Computed values

DFT (PBEsol) gives ordered AlP0.5Sb0.5 (P3m1, #156) a volume of 25 Å³ per atom.

DFT (PBE) gives SrZn2Sb2 (P-3m1, #164) a volume of 28 Å³ per atom. When it is measured, the volume is 27.06 Å³/atom (diffraction).

WC gives Sr2ZnN2 (I4/mmm, #139) a volume of 19 Å³ per atom. Measurements on it find a volume of 19.24 Å³/atom (diffraction).

GFN1-xTB (tight binding) predicts that α-titanium (at a pressure of 9 GPa) has a volume of 17 Å³ per atom. As measured, Ti (P63/mmc) at ambient pressure has a volume of 17.66 Å³/atom (diffraction).

r2SCAN meta-GGA gives rock-salt strontium sulphide (at a pressure of 4 GPa) a volume of 26 Å³ per atom. Experimentally, SrS (Fm-3m) at ambient pressure has a volume of 27.26 Å³/atom (diffraction).

DFT (PBEsol) predicts that beta-lithium nitride (P63/mmc, #194) (+1.5% [1-100] uniaxial strain) has a volume of 8 Å³ per atom. When unstrained Li3N (P6/mmm) is measured, the volume is 11.36 Å³/atom (diffraction).

DFT (PBEsol) gives C15 ZrV2 a volume of 16 Å³ per atom. In the lab, it shows a volume of 17.15 Å³/atom (diffraction).

WC gives O3-NaRhO2 (R-3m, #166) ((0001) biaxial strain, ε = -3%) a volume of 11 Å³ per atom. In the lab, unstrained NaRhO2 (R-3m) shows a volume of 10.75 Å³/atom (diffraction).

DFT (PBEsol) gives Ba2N (R-3m) (-2.4% biaxial strain in the (0001) plane) a volume of 32 Å³ per atom. Experiment gives unstrained Ba2N (R-3m) a volume of 35.03 Å³/atom (293 K, diffraction).

r2SCAN meta-GGA predicts that Ru2CuAl (I-4m2, #119) has a volume of 13 Å³ per atom.

DFT-LDA gives B1 rubidium fluoride a volume of 20 Å³ per atom. In the lab, it shows a volume of 22.43 Å³/atom (diffraction).

Tersoff (force field) gives ordered Ge0.75Si0.25 (P3m1, #156) ((0001) biaxial strain, ε = -3%) a volume of 21 Å³ per atom.

r2SCAN meta-GGA predicts that NiRhAl2 (P4/mmm, #123) has a volume of 13 Å³ per atom.

r2SCAN meta-GGA gives LaRu2Ge2 (I4/mmm, #139) a volume of 19 Å³ per atom.

DFT (PBEsol) gives ZnO (F-43m) (+1.2% biaxial strain in the (001) plane) a volume of 12 Å³ per atom. Experiment gives unstrained ZnO (P63mc) a volume of 11.90 Å³/atom (298 K, diffraction).

DFT-LDA predicts that Mg3PbS4 (Pm-3m, #221) has a volume of 19 Å³ per atom.

DFT (PBE) gives B2 AuZn (Pm-3m) a volume of 16 Å³ per atom. In experiments on AuZn (Pm-3m), the volume is 16.23 Å³/atom (diffraction).

PET-MAD-S 1.6 (machine-learned potential) gives Nb4Ru2CN (P-3m1, #164) a volume of 14 Å³ per atom.

optB86b-vdW gives α-molybdenum diboride a volume of 9 Å³ per atom. When it is measured, the volume is 8.36 Å³/atom (diffraction).

DFT (PBE) predicts that TaRuN (P4/nmm, #129) has a volume of 12 Å³ per atom.

DFT-LDA gives B20 cobalt monosilicide (P213, #198) a volume of 10 Å³ per atom.

rSCAN predicts that ZnSe (zinc(II) selenide) (Fm-3m, #225) has a volume of 19 Å³ per atom. In the lab, ZnSe (F-43m) shows a volume of 22.55 Å³/atom (diffraction).

DFT (PBE) gives TiTa2VC4 (P4/mmm, #123) a volume of 11 Å³ per atom.

r2SCAN meta-GGA gives AuCu3-type YIn3 (Pm-3m) a volume of 25 Å³ per atom. As measured, it has a volume of 24.33 Å³/atom (diffraction).